Ti6CuAl (space group P-6m2, #187), neutral Al-on-Ti antisite defect (site 1 of 2), 24-atom cell, from the pure elements | r²SCAN | ΔE_f -0.51 eV
ScTaGa (space group P4/nmm, #129), (001) face, 14.9 Å film | r²SCAN | electron work function 3.59 eV
RuCoCu2Al4 (space group P4mm, #99), substitutional Zn impurity at the Al site (next to 6 Al, 4 Co and 4 Cu), 1 in 16 | r²SCAN | density of electronic states g(E) within roughly 0.4 eV on either side of the Fermi level 0.297 states/eV per atom | DOS spin polarization near E_F -1.06 % | M_tot per cell 1.688 Bohr magnetons | maximum local spin moment 0.644 Bohr magnetons
BeCdSe2 (space group Pna21, #33) | HSE | calculated largest E_g near the Fermi energy 2.832 eV | calculated occupied-unoccupied gap 2.832 eV
ThOI2 (space group R3m, #160) | rVV10 (remark: without LO-TO splitting) | highest optical phonon frequency at Γ 322 cm-1
Ti4MnRh3 (space group P4/mmm, #123) | PET-OMat-S (machine-learned potential) | volume 14.5 A^3/atom
Hf6Si2P (space group P31m, #157) | HSE | density of electronic states g(E) within roughly 0.4 eV on either side of the Fermi level 0.243 states/eV per atom
ScRh6As4 (space group P-6m2), neutral Rh vacancy (11-fold site), 33-atom cell, from the pure elements | SevenNet-0 (machine-learned potential) | ΔE_f 0.64 eV
Y2PtSi (space group Amm2, #38), (010) face, 9.9 Å film | DFT-LDA (remark: doubtful: it includes the strain energy of another functional's geometry) | E_surf 1.57 J/m^2
InTaO4 (indium tantalate) (space group Cmmm, #65) | HISS | calculated min. direct gap 5.028 eV
Zr3NbC2N2 (space group P-6m2, #187), substitutional W impurity at the Nb site, 1 in 4 | r²SCAN | density of electronic states g(E) within roughly 0.4 eV on either side of the Fermi level 0.299 states/eV per atom
Ru9Zn7Sb8 (space group Fm-3m), Mg substituting for Zn (8-fold site), 1 in 7 | r²SCAN | density of electronic states g(E) within roughly 0.4 eV on either side of the Fermi level 0.717 states/eV per atom
SrCa2NSb (space group P4/mmm, #123) | DFT-LDA | volume 23.1 A^3/atom
Sr3AgIn, (001)-oriented slab, about 11 Å thick ({110} on the underlying tetragonal axes), with Ga for the outermost In | HSE | electron work function 2.87 eV
In3GaAs4 (space group Pmm2), Al substituting for In (site 2 of 2), 1 in 12 | HSE | energy of substitution -0.47 eV
Cr2Co3Ni3 (space group Pmmm), Fe substituting for Ni (next to 6 Co, 4 Cr and 2 Ni), 1 in 12 | r²SCAN | maximum local spin moment 2.808 Bohr magnetons
S (sulfur) (space group P3221, #154) | r²SCAN+D3(BJ) | volume 25.0 A^3/atom [experimental value: S (Fddd): volume = 25.78 Å³/atom (diffraction)]
La2Rh3AuGa4 (space group P-4m2, #115) | DFT-LDA | density of electronic states g(E) within roughly 0.4 eV on either side of the Fermi level 0.748 states/eV per atom
CrMo3C2N2 (space group P3m1, #156), (11-20) face, 5.6 Å film | r²SCAN+rVV10 | electron work function 4.25 eV
Co2Al5 (space group P63/mmc), Fe substituting for Co (6-fold site), 1 in 8 | DFT-LDA | density of electronic states g(E) within roughly 0.4 eV on either side of the Fermi level 0.380 states/eV per atom
InCrO3 (space group R-3, #148) | HSE | maximum local spin moment 2.635 Bohr magnetons [experimental value: InCrO3 (Pnma): ordered moment = 2.5 μB (for Cr, 1.5 K, neutron powder diffraction)]
Fe2P2O7 (ferrous pyrophosphate), (010)-oriented slab, about 12 Å thick, with Co for the outermost Fe | PBEsol+DMFT | max. long-lived d moment (PM state) 3.864 Bohr magnetons | maximum instantaneous local moment of a d shell 3.882 Bohr magnetons
Co2Sb3 (space group R-3c, #167), neutral native Sb interstitial, 30-atom cell | GGA-PBEsol (remark: doubtful: the average over energy may be far from the value at the Fermi level itself, and can even change the other way) | density of electronic states g(E) within roughly 0.4 eV on either side of the Fermi level 0.673 states/eV per atom
Ba3SiO5 (tribarium silicate) (space group I4/mcm, #140), substitutional Cr impurity at the Si site, 1 in 4 | vdW-DF-cx (remark: doubtful) | calculated largest E_g near the Fermi energy 1.322 eV
La2Sc2In2O (space group I4/mmm), neutral O vacancy, 35-atom cell | DFT-LDA | density of electronic states g(E) within roughly 0.4 eV on either side of the Fermi level 0.786 states/eV per atom
Cd2HgS2Te (space group Imm2, #44), neutral S-on-Te antisite defect, 30-atom cell, from the pure elements | SevenNet-0 (machine-learned potential) | ΔE_f -0.09 eV
Ca3HfZr2N6 (space group C2/m, #12), (100) face, 14.1 Å film | r²SCAN+rVV10 | calculated min. direct gap 0.872 eV
Ba2SrIn (space group P1), La substituting for Ba (11-fold site), 1 in 16 | GGA-PBEsol | energy of substitution 0.34 eV
InSbTe2 (space group R-3m), (10-10) surface, 3.8 Å film | HISS | calculated band gap 0.00 eV
β-strontium cyanamide, (10-10) face, 4.6 Å film | r²SCAN+SOC (remark: doubtful: it includes the strain energy of another functional's geometry) | E_surf 1.00 J/m^2
Ti4NbGe3 (space group I4/mcm), (101) surface, 11.3 Å film | r²SCAN | electron work function 3.82 eV
Ti5Ta2Pd (space group Fmm2, #42), neutral Ti-site vacancy (site 1 of 3), 32-atom cell, from the pure elements | HSE (remark: doubtful: it includes the strain energy of another functional's geometry) | ΔE_f 1.73 eV